Q: What does RPBE give for orthorhombic antimony (Sb) [No. 64]?
A: The density of states within about 0.4 eV of the Fermi energy is 0.251 states/eV per atom.

Q: What does DFT-LDA give for orthorhombic palladium monosilicide (PdSi) [No. 59]?
A: The density of states within about 0.4 eV of the Fermi energy is 0.218 states/eV per atom.

Q: What does rev-vdW-DF2 give for monoclinic Ta2WMoS8 [No. 8] (ε_biax = +1.6% in the (001) plane)?
A: The density of states within about 0.4 eV of the Fermi energy is 0.393 states/eV per atom.

Q: What does AM05 give for rhombohedral CdMnSSe [No. 160]?
A: The density of states within about 0.4 eV of the Fermi energy is 0.165 states/eV per atom and the highest spin magnetic moment among all atomic sites is 4.276 Bohr magnetons.

Q: What does r2SCAN meta-GGA give for Zr3Al3C5 [P63/mmc] (-4.5% biaxial strain in the (10-10) plane)?
A: The density of states within about 0.4 eV of the Fermi energy is 0.087 states/eV per atom, the total energy per atom referenced to zero strain is 77.44 meV atom⁻¹ and the mean in-plane stress (negative in compression) is -24.17 GPa.

Q: What does r2SCAN meta-GGA give for Ta2Mo2SeTe7 [P3m1]?
A: The density of states within about 0.4 eV of the Fermi energy is 0.416 states/eV per atom.

Q: What does DFT (PBEsol) give for InSb-IV [Cmcm]?
A: The density of states within about 0.4 eV of the Fermi energy is 0.380 states/eV per atom, the G_VRH is 21.55 GPa, the polycrystalline Young's modulus (Hill) is 56.07 GPa, the energy relative to zinc blende is 54.20 meV atom⁻¹, the Voigt-Reuss-Hill Poisson ratio ν_VRH is 0.301 and the longitudinal sound velocity vl (polycrystalline) is 3.227 km s⁻¹.
In the lab, InSb (F-43m) shows a Poisson's ratio of 0.298 (isotropic average of measured elastic constants) and a longitudinal speed of sound of 3.59 km/s (293 K). In the lab, InSb (zincblende, F-43m) shows a shear modulus of 24.2 GPa (isotropic polycrystal average) and a Young's modulus of 61.9 GPa (isotropic polycrystal average).

Q: What does PBE+D3 give for cubic CsS2O6 [No. 227]?
A: The density of states within about 0.4 eV of the Fermi energy is 0.056 states/eV per atom.

Q: What does DFT (PBE) give for monoclinic ReMn2Cu3Al6 [No. 12] ([001] axis strained uniaxially by +1.5%)?
A: The density of states within about 0.4 eV of the Fermi energy is 0.470 states/eV per atom, the spin polarisation near the Fermi level is -19.83 %, the highest spin magnetic moment among all atomic sites is 2.484 Bohr magnetons, the total energy per atom referenced to zero strain is 0.781 meV atom⁻¹ and the axial stress under uniaxial loading (tensile positive) is 1.291 GPa.

Q: What does r2SCAN meta-GGA give for monoclinic Ti8Si5Ge3 [No. 10] (+4.5% biaxial strain in (001), no Poisson relaxation)?
A: The density of states within about 0.4 eV of the Fermi energy is 0.578 states/eV per atom.

Q: What does r2SCAN meta-GGA give for sigma-phase Ta2Al?
A: The density of states within about 0.4 eV of the Fermi energy is 0.569 states/eV per atom.

Q: What does DFT-LDA give for ZnSb [Pbca] (on the lattice of CdSb)?
A: The density of states within about 0.4 eV of the Fermi energy is 0.095 states/eV per atom.

Task: estimate the DFT (PBE) result for orthorhombic Hf3TiSi8 [No. 21].
Answer: density of states within about 0.4 eV of the Fermi energy 0.326 states/eV per atom

Task: estimate the DFT-LDA result for Zr2CN [R-3m].
Answer: density of states within about 0.4 eV of the Fermi energy 0.253 states/eV per atom

Task: estimate the DFT (PBEsol) result for orthorhombic Pt7Si4 [No. 44] (ε_biax = +0.5% in the (100) plane).
Answer: density of states within about 0.4 eV of the Fermi energy 0.323 states/eV per atom, total energy per atom referenced to zero strain 0.163 meV atom⁻¹ and mean in-plane stress (negative in compression) 0.671 GPa

Q: What does r2SCAN+rVV10 give for HfZrTi2Cr8 [P3m1]?
A: The density of states within about 0.4 eV of the Fermi energy is 0.743 states/eV per atom.

Task: estimate the DFT-LDA result for Fe3GaC [Pm-3m] (spins ferromagnetic).
Answer: density of states within about 0.4 eV of the Fermi energy 1.031 states/eV per atom, spin polarisation near the Fermi level -40.14 % and highest spin magnetic moment among all atomic sites 1.056 Bohr magnetons

Task: estimate the r2SCAN meta-GGA result for rock-salt CdTe [Fm-3m] (remark: doubtful).
Answer: density of states within about 0.4 eV of the Fermi energy 0.283 states/eV per atom

Task: estimate the DFT-LDA result for tetragonal TaGeSi [No. 99] (at the lattice parameters of WGeSi).
Answer: density of states within about 0.4 eV of the Fermi energy 0.265 states/eV per atom

Q: What does DFT-LDA give for Na9Ga4 [Cmcm]?
A: The density of states within about 0.4 eV of the Fermi energy is 0.404 states/eV per atom.

Task: estimate the DFT (PBEsol) result for cubic AuInFe4Se8 [No. 216].
Answer: density of states within about 0.4 eV of the Fermi energy 0.879 states/eV per atom, spin polarisation near the Fermi level -64.62 % and highest spin magnetic moment among all atomic sites 0.896 Bohr magnetons

Task: estimate the DFT-LDA result for In3Al3N4P2 [P3m1] (at 3 GPa).
Answer: density of states within about 0.4 eV of the Fermi energy 0.092 states/eV per atom

Task: estimate the r2SCAN meta-GGA result for TaW2N3 [P-62c] (+1.2% biaxial strain in the (0001) plane).
Answer: density of states within about 0.4 eV of the Fermi energy 0.463 states/eV per atom

Task: estimate the SCAN result for trigonal disilicon carbide (Si2C) [No. 156].
Answer: density of states within about 0.4 eV of the Fermi energy 0.141 states/eV per atom